First-principles data

Q: What does r²SCAN give for Ba2Cd(CN)6 in C2?
A: The V/N is 21.5 A^3/atom.

Measurements on Li2AgBi (F-43m) find a volume of 19.10 Å³/atom (diffraction).
Q: What does r2SCAN+rVV10 give for Li₂AgBi intermetallic in No. 216?
A: The V/N is 19.3 A^3/atom.

Task: estimate the GGA-PBE result for the rubidium nickel sulfide Rb₂Ni₃S₄ in No. 194.
Answer: V/N 24.0 A^3/atom

Measurements on CsMnF4 (P4/nmm) find a volume of 16.66 Å³/atom (diffraction).
Task: estimate the GGA-PBE result for the cesium manganese fluoride CsMnF₄ in No. 148.
Answer: V/N 20.7 A^3/atom